Calculated properties

Q: What does r2SCANh give for V substituting for Ti in Rb2Cu2TiS4 (space group P42/mcm) (1 in 4) (remark: doubtful)?
A: The calculated widest gap near the Fermi level is 1.286 eV.
In experiments on undoped Rb2Cu2TiS4 (P42/mcm), the band gap is 2.19 eV (optical absorption).

Q: What does PBE0 give for Ge on the Mn site (GeMn) in YMn3Al4O12 (space group Im-3, No. 204) (1/6 substitution) (remark: not the ground state; doubtful)?
A: The calculated widest gap near the Fermi level is 2.567 eV.

Q: What does r²SCAN give for Mg on the Ba site (MgBa) (site 1 of 2) in barium metatitanate (BaTiO3) (space group C222_1, No. 20) (1/6 substitution)?
A: The calculated widest gap near the Fermi level is 2.946 eV and the calculated gap between filled and empty levels is 2.946 eV.
In experiments on undoped BaTiO3 (perovskite, P4mm), the band gap is 3.3 eV (approximate).

Task: estimate the rVV10 result for Te substituting for S (site 2 of 3) in Mo5S3Se7 (space group Cm) (11.1% Te).
Answer: calculated widest gap near the Fermi level 0.799 eV and calculated gap between filled and empty levels 0.799 eV